NbI5 (P-1): theory against experiment

### Volume
| source | value | notes |
|---|---|---|
| PBE+D3 | 37.17 Å³/atom | calculated |
| r2SCAN | 41.84 Å³/atom | calculated |
| r2SCAN+D4 | 39.84 Å³/atom | calculated |
| vdW-DF-cx | 37.1 Å³/atom | calculated |
| r2SCAN+D3(BJ) | 38.97 Å³/atom | calculated |
| revTPSS | 41.64 Å³/atom | calculated |
| r2SCAN+D3 | 39.09 Å³/atom | calculated |
| HSE06 | 45.84 Å³/atom | calculated |
| PBEsol | 37.21 Å³/atom | calculated |
| MS2 | 41.97 Å³/atom | calculated |
| LDA | 34.69 Å³/atom | calculated |
| PBE0 | 45.98 Å³/atom | calculated |
| vdW-DF2 | 43.78 Å³/atom | calculated |
| PBE | 46.54 Å³/atom | calculated |
| expt. | 37.95 Å³/atom | diffraction |